Calculated properties

Crystal, Symmetry, System, lab value, Method, Result
X2-Y₂SiO₅, -, "(001) biaxial strain, ε = -2%", "Y2SiO5 (C2/c): a = 14.406, b = 6.728, c = 10.421 Å (diffraction, on the paper's own axes); unstrained Y2SiO5 (C2/c): density = 4.44 g/cm³ (single crystal, X-ray density, X-ray diffraction)", DFT (r2SCAN), a-axis lattice constant 14.15 Å; unit cell dimension b 6.606 Å; c-axis lattice parameter 10.47 Å; theoretical density 4.559 g/cc; average nearest-neighbor distance 1.836 Å; shortest Y–neighbor distance in the first coordination shell 2.192 Å
Ga₂NbTa₂, #127, -, -, DFT (r2SCAN), a-axis lattice constant 6.875 Å; c-axis lattice parameter 3.499 Å; theoretical density 11.93 g/cc; average nearest-neighbor distance 2.564 Å
MoTa₂O₈, #35, external pressure of 10 GPa, -, DFT (r2SCAN), a-axis lattice constant 3.735 Å; unit cell dimension b 20.37 Å; c-axis lattice parameter 3.838 Å; theoretical density 6.662 g/cc; average nearest-neighbor distance 1.864 Å; shortest Mo–neighbor distance in the first coordination shell 1.713 Å
Ti2MoGe6, C222, -1% biaxial strain in the (001) plane, -, DFT (r2SCAN), a-axis lattice constant 4.842 Å; unit cell dimension b 8.404 Å; c-axis lattice parameter 6.730 Å; theoretical density 7.609 g/cc; average nearest-neighbor distance 2.634 Å; shortest Mo–neighbor distance in the first coordination shell 2.649 Å
CoRhScSi₂, #5, [100] axis strained uniaxially by -1%, -, DFT (r2SCAN), a-axis lattice constant 5.426 Å; unit cell dimension b 16.41 Å; c-axis lattice parameter 5.551 Å; theoretical density 6.077 g/cc; average nearest-neighbor distance 2.390 Å; shortest Si–neighbor distance in the first coordination shell 2.217 Å
C₂₀H₈N₂S₄, #14, external pressure of 0.5 GPa, "C20H8N2S4 (P21/c): a = 11.247, b = 5.014 Å (single crystal, 173.1 K, single-crystal X-ray diffraction, on the paper's own axes)", HSE06+D3, a-axis lattice constant 11.19 Å; unit cell dimension b 4.983 Å; c-axis lattice parameter 17.84 Å; theoretical density 1.713 g/cc; average nearest-neighbor distance 1.271 Å; shortest H–neighbor distance in the first coordination shell 1.079 Å
TaAgLi₂SeS₃, #8, "ordering with Cm symmetry, 100% of pairs unlike", -, DFT (PBEsol), a-axis lattice constant 8.525 Å; unit cell dimension b 8.758 Å; c-axis lattice parameter 5.856 Å; theoretical density 3.631 g/cc; average nearest-neighbor distance 2.377 Å
Nb₂Ti₃C₄, #12, "(010) biaxial strain, ε = -1.2%", -, DFT (r2SCAN), a-axis lattice constant 10.11 Å; unit cell dimension b 3.131 Å; c-axis lattice parameter 7.463 Å; theoretical density 6.077 g/cc; average nearest-neighbor distance 2.107 Å; shortest Nb–neighbor distance in the first coordination shell 2.125 Å